DFT results

TaGe$_2$ in I4/mmm by r2SCAN → DOS near E$_F$ (about ±0.2 eV) 0.258 states/eV per atom, avg. Fermi velocity v$_F$ 8.467 10⁵ m/s
Ti$_4$Pt$_4$In$_2$BiSb in I$\bar{4}$, under uniaxial strain of +4.5% in the [110] direction by DD-r²SCANH+SOC → theoretical bandgap energy 0.91 eV
Tl$_2$CdZnF$_6$ in P4/mmm, pressure: 8 GPa by PBEsol → theoretical bandgap energy 3.34 eV
Cd$_4$ZnTe$_5$ in I$\bar{4}$m2 by Stillinger-Weber (force field) (remark: without LO-TO splitting) → maximum zone-center phonon frequency (no LO-TO splitting) 257 cm-1
Ag2BeS4Sn in I-42m by PET-OMat-S (machine-learned potential) (remark: without LO-TO splitting) → maximum zone-center phonon frequency (no LO-TO splitting) 523 cm-1
CsNa$_2$YCl$_6$ in R3 by PBEsol (remark: without LO-TO splitting) → maximum zone-center phonon frequency (no LO-TO splitting) 265 cm-1
Sr$_2$Zn in I4/mcm by r2SCAN → average volume per atom 38.6 Å3/atom
ZnHg$_2$Cu$_3$ in P$\bar{3}$m1 by PET-OMat-S (machine-learned potential) → C$_{11}$ 139.1 GPa, C$_{12}$ 88.50 GPa, C$_{13}$ 73.67 GPa, C$_{33}$ 149.9 GPa, C$_{44}$ 6.97 GPa
Li2PdSb in F-43m by r2SCAN → electron-phonon coupling parameter 0.440, mean free path of electrons at 300 K 8.823 nm
LaPdGe2Si in I4mm, -2% biaxial strain in the (100) plane by HSE06 → lowest q = 0 optical phonon frequency ν$_{opt}$ (minus sign if imaginary) 98.02 cm-1
CaFe2Al3 in P4/mmm, on the lattice of CaRu2Al3 by HSE06 → DOS near E$_F$ (about ±0.2 eV) 0.241 states/eV per atom, spin polarization P close to the Fermi level -9.28 %, largest on-site spin moment 2.763 Bohr magnetons
Pb$_2$Cd$_2$Se$_3$Te in Pm by PBEsol (remark: without LO-TO splitting) → maximum zone-center phonon frequency (no LO-TO splitting) 174 cm-1
InFeF6 in P-1 by r²SCAN+rVV10 → average volume per atom 12.9 Å3/atom
InBiSe2Te in Cm by r²SCAN+D3(BJ) → highest Γ-point phonon frequency of the simulation cell 182.2 cm-1
YSc2In3Se6 in C2/m by PBEsol → lowest q = 0 optical phonon frequency ν$_{opt}$ (minus sign if imaginary) 36.67 cm-1
NbRu$_2$Mo$_3$ in Amm2 by PBEsol → average volume per atom 15.1 Å3/atom
TiAs$_2$ in P6$_4$22 by PBEsol (remark: doubtful) → DOS near E$_F$ (about ±0.2 eV) 0.513 states/eV per atom
CuAg$_8$ in I4/mmm by GFN1-xTB (tight binding) → average volume per atom 18.4 Å3/atom
Ge2Sn3 in Imma by r2SCAN → crystallographic density D$_x$ 5.528 g/cc, average nearest-neighbor distance 2.647 Å, length of lattice vector a 4.395 Å, lattice parameter b 4.395 Å, length of lattice vector c 31.19 Å, mean distance between the tin site and the 4 closest atoms 2.733 Å
Au in Im-3m by SCAN → average volume per atom 17.4 Å3/atom [observed: Au (Fm-3m): volume 16.88 Å³/atom (293 K, diffraction)]
Ba$_2$CuPdSn$_6$ in Amm2 by SOGGA11 → average volume per atom 28.4 Å3/atom
KIrS$_2$ in P$\bar{3}$m1 by TM → E$_f$ -0.76 eV atom⁻¹
TiSn$_2$S$_6$ in P$\bar{3}$1m by rVV10 → average volume per atom 22.5 Å3/atom
YAgS$_2$ in P$\bar{3}$m1 by WC → m$_h$* (harmonic average over directions) 0.404 m0
Cu$_2$ZnIn$_2$Se$_3$S$_2$ in Cm by r²SCAN+D3(BJ)-ATM → m$_h$* (harmonic average over directions) 0.270 m0, ΔH$_{mix}$ relative to Cu$_2$ZnIn$_2$S$_5$ (Cm) and Cu$_2$ZnIn$_2$Se$_5$ (Cm) 1.307 meV/atom
HgZn$_3$STe$_3$ in R3m by HISS → theoretical bandgap energy 0.87 eV
InGa$_5$B$_2$Sb$_8$ in R3m, under uniaxial strain of -1% in the [11$\bar{2}$0] direction by MACE-MPA-0+D3(BJ) (machine-learned potential) → average volume per atom 26.5 Å3/atom
K$_2$AuSb in Cmcm by LDA → bulk modulus K 23 GPa
AlB2-type MnB2 in P6/mmm by r²SCAN+rVV10 → net spin moment 0.00 μB/atom [observed: saturation moment per atom 0.0833 μB (AlB2 type, bulk magnetic measurements)]
Al$_8$As$_7$Sb in P$\bar{4}$m2 by PET-OMat-S+D3(BJ) (machine-learned potential) → average volume per atom 23.5 Å3/atom
Ba4MgCdBi4 in Cm by HSE06 → theoretical bandgap energy 0.66 eV
PrInSe$_2$ in Amm2 by PBEsol → crystallographic density D$_x$ 7.012 g/cc, average nearest-neighbor distance 2.819 Å, length of lattice vector a 4.370 Å, lattice parameter b 4.028 Å, length of lattice vector c 11.13 Å, mean distance between the indium site and the 3 closest atoms 2.861 Å